Simulation summary

We ran RPA on B20 cobalt monosilicide (space group P213) (r2SCAN-optimized structure) (remark: from ferromagnetic hcp Co) and found that its E_form is -0.5 eV/atom. Experimentally, CoSi (P213) has a formation enthalpy of -100 kJ/mol, or -0.52 eV/atom (298 K).
When osmium digermanide (space group C2/m) is calculated with PBEsol, the E_form is -0.1 eV/atom.
When sodium chlorate (space group P213) is calculated with HSE06, the incompressibility is 25 GPa. Measurements on it find a bulk modulus of 26 GPa (single crystal, 298 K, from single-crystal elastic constants).
We ran HSE06+D3 on elemental chromium (space group Im-3m) and found that its spin moment per Cr atom is 3.07 μ_B. Experiment gives Cr (Im-3m) an ordered moment of 0.6 μB (bcc, for Cr, antiferromagnetic).
We ran PBE on CsCeCdSe3 (space group Cmcm) and found that its magnetic moment is 0.2 Bohr magnetons per atom.
When AlH3 (space group R-3c) is calculated with AM05, the E_form is 0.1 eV/atom. In the lab, AlH3 (R-3c) shows a formation enthalpy of -2.73 kcal/mol (hexagonal, 298.15 K, decomposition calorimetry).
When potassium triniobate (space group Cmcm) is calculated with PBE (remark: without LO-TO splitting), the highest Γ-point phonon frequency is 959 cm^-1.
We ran vdW-DF3-opt2 on orthorhombic neodymium ferrite and found that its volume is 12 Å³/atom. In the lab, it shows a volume of 11.82 Å³/atom (293 K, diffraction).
We ran PBE0 on thallous telluride (space group C2/c) and found that its calculated direct band gap is 1.56 eV.
We ran r2SCAN0 on BaMn2As2 (space group I4/mmm) and found that its calculated bandgap energy is 1.9 eV. As measured, it has a band gap of 0.86 eV (single crystal, infrared transmission).
We ran HSE06 with spin-orbit coupling on Pb4V2O4(Se2O5)(SeO3)4 (space group Fdd2) (on the HSE06 structure) and found that its calculated bandgap energy is 3.7 eV.
When dhcp lanthanum metal (space group P63/mmc) is calculated with SCAN, the incompressibility is 23 GPa. Experimentally, it has a bulk modulus of 24.3 GPa (298 K, isothermal).